Simulation summary

| Compound | Space group | System | Theory | Remark | Result | measured |
|---|---|---|---|---|---|---|
| tetragonal MnCo6Pt | P4/mmm | - | PBEsol | doubtful | lattice constant a 3.529 Å; c 7.055 Å; density 11.41 g/cm³; mean NN distance 2.456 Å; shortest Mn nearest-neighbour distance 2.443 Å; maximum first-shell bond length around manganese 2.495 Å | - |
| thortveitite-type Sc2Si2O7 | - | +1% (001) biaxial strain | PBEsol | - | lattice constant a 6.551 Å; lattice parameter b 8.587 Å; c 4.661 Å; density 3.355 g/cm³; mean NN distance 1.719 Å; shortest Si nearest-neighbour distance 1.623 Å | Sc2Si2O7 (C2/m): a = 6.505, b = 8.501, c = 4.68 Å (295 K, powder X-ray diffraction, on the paper's own axes); unstrained Sc2Si2O7 (C2/m): density = 3.39 g/cm³ |
| BaLaCo2O6 | P4/mmm | -2% biaxial strain in the (001) plane | PBEsol | - | lattice constant a 3.773 Å; c 7.769 Å; density 7.358 g/cm³; mean NN distance 2.052 Å; shortest Ba nearest-neighbour distance 2.668 Å; maximum first-shell bond length around barium 2.810 Å | unstrained BaLaCo2O6 (P4/mmm): a = 3.9, c = 7.716 Å (X-ray powder diffraction) |
| YSc2InN4 | Cm | +1.5% uniaxial strain along [100] | PBEsol | - | lattice constant a 21.53 Å; lattice parameter b 3.273 Å; c 5.677 Å; density 5.830 g/cm³; mean NN distance 2.278 Å; shortest Sc nearest-neighbour distance 2.222 Å | - |
| trigonal WMo3Se6Te2 | P3m1 | +1% uniaxial deformation along [1-100] | rev-vdW-DF2 | - | lattice constant a 3.382 Å; c 26.54 Å; density 7.628 g/cm³; mean NN distance 2.577 Å; shortest Se nearest-neighbour distance 2.542 Å; maximum first-shell bond length around selenium 2.566 Å | - |
| orthorhombic GeSiC | Imm2 | +2% (001) biaxial strain | PBEsol | - | lattice constant a 3.436 Å; lattice parameter b 3.488 Å; c 14.49 Å; density 4.312 g/cm³; mean NN distance 2.060 Å; shortest C nearest-neighbour distance 1.988 Å | - |
| orthorhombic GeSe | - | - | rVV10 | - | lattice constant a 11.31 Å; lattice parameter b 3.952 Å; c 4.484 Å; density 5.026 g/cm³; mean NN distance 2.615 Å; shortest Ge nearest-neighbour distance 2.615 Å | a = 10.82, b = 3.85, c = 4.4 Å (diffraction, on the paper's own axes), density = 5.529 g/cm³ (orthorhombic) |
| monoclinic In2GaAlSb4 | Cm | +4.5% (001) biaxial strain | PBE | - | lattice constant a 15.73 Å; lattice parameter b 4.746 Å; c 7.666 Å; density 4.830 g/cm³; mean NN distance 2.781 Å; shortest Al nearest-neighbour distance 2.714 Å | - |
| trigonal Rb4TiPtBr12 | P-3m1 | - | PBEsol | - | lattice constant a 7.259 Å; c 12.65 Å; density 4.441 g/cm³; mean NN distance 2.722 Å; shortest Br nearest-neighbour distance 2.473 Å; maximum first-shell bond length around bromine 2.502 Å | - |
| trigonal Nb5MoC3B3 | P3m1 | at 7.5 GPa | r2SCAN | - | lattice constant a 3.234 Å; c 14.92 Å; density 7.724 g/cm³; mean NN distance 2.191 Å | - |
| hexagonal TiMoS2Te2 | P-6m2 | -0.75% (0001) biaxial strain | PBE+D3(BJ) | - | lattice constant a 3.376 Å; c 12.47 Å; density 6.249 g/cm³; mean NN distance 2.575 Å; shortest S nearest-neighbour distance 2.446 Å; maximum first-shell bond length around sulfur 2.446 Å | - |
| WTe2 | Pmn21 | - | rVV10 | - | lattice constant a 3.566 Å; lattice parameter b 6.371 Å; c 14.28 Å; density 8.986 g/cm³; mean NN distance 2.791 Å; shortest W–X distance (X any atom) 2.753 Å | a = 3.496, b = 6.282, c = 14.073 Å (orthorhombic Td, earlier experimental lattice parameter, on the paper's own axes), density = 9.43 g/cm³ |
| Ga4Al4P3As5 | Pm | -0.8% uniaxial strain along [010] | PBEsol | - | lattice constant a 6.840 Å; lattice parameter b 3.909 Å; c 12.98 Å; density 4.089 g/cm³; mean NN distance 2.394 Å; shortest P nearest-neighbour distance 2.364 Å | - |
| TiB | Pnma | - | PBEsol | - | lattice constant a 6.059 Å; lattice parameter b 3.033 Å; c 4.526 Å; density 4.686 g/cm³; mean NN distance 2.069 Å; shortest B nearest-neighbour distance 1.804 Å | a = 6.12, b = 3.06, c = 4.56 Å (diffraction, on the paper's own axes), density = 4.565 g/cm³ (X-ray density) |
| tetragonal WS3 | P4/nmm | at 3 GPa | PBE+D3(BJ) | - | lattice constant a 6.259 Å; c 5.281 Å; density 4.495 g/cm³; mean NN distance 2.204 Å; shortest W nearest-neighbour distance 2.118 Å; maximum first-shell bond length around tungsten 2.290 Å | - |
| tetragonal LaMnF6 | P42/mcm | - | PBE+U | - | lattice constant a 5.128 Å; c 8.435 Å | - |
| orthorhombic TiGeO4 | Cmmm | - | PBEsol | - | lattice constant a 6.403 Å; lattice parameter b 6.429 Å; c 2.894 Å; density 5.143 g/cm³; mean NN distance 1.912 Å; shortest O nearest-neighbour distance 1.898 Å | - |
| Ba2TiSnO6 | P4/mmm | - | r2SCAN | - | lattice constant a 5.744 Å; c 4.079 Å; density 6.630 g/cm³; mean NN distance 2.176 Å; shortest Ba nearest-neighbour distance 2.872 Å; maximum first-shell bond length around barium 2.878 Å | - |
| monoclinic In3Al3P4As2 | Cm | +1.6% (010) biaxial strain | PBEsol | - | lattice constant a 15.27 Å; lattice parameter b 4.012 Å; c 9.815 Å; density 4.014 g/cm³; mean NN distance 2.445 Å; shortest P nearest-neighbour distance 2.381 Å | - |
| rhombohedral IrNi3Si8 | R-3m | +1.2% (0001) biaxial strain | PBE | - | lattice constant a 3.956 Å; c 37.82 Å; density 5.764 g/cm³; mean NN distance 2.368 Å; shortest Ir nearest-neighbour distance 2.446 Å; maximum first-shell bond length around iridium 2.463 Å | - |
| Ba2CuWO6 | Fm-3m | - | PBEsol | - | lattice constant a 8.084 Å; density 7.769 g/cm³; mean NN distance 2.136 Å; shortest W nearest-neighbour distance 1.933 Å; maximum first-shell bond length around tungsten 1.933 Å | - |
| monoclinic Ti2Ni2GeSi3 | Pm | +3% (001) biaxial strain | PBE | - | lattice constant a 6.088 Å; lattice parameter b 2.992 Å; c 6.404 Å; density 5.268 g/cm³; mean NN distance 2.440 Å; shortest Ti nearest-neighbour distance 2.594 Å | - |
| monoclinic ordered Ta0.2Nb0.8N | Cm | -1.5% (001) biaxial strain | r2SCAN | - | lattice constant a 12.41 Å; lattice parameter b 2.907 Å; c 5.920 Å; density 9.726 g/cm³; mean NN distance 2.197 Å; shortest Nb nearest-neighbour distance 2.197 Å | - |
| PbTiO3 | R3m | - | PBE | - | lattice constant a 5.640 Å; c 7.041 Å; density 7.783 g/cm³; mean NN distance 1.997 Å | PbTiO3 (P4mm): density = 7.9 g/cm³ (single crystal) |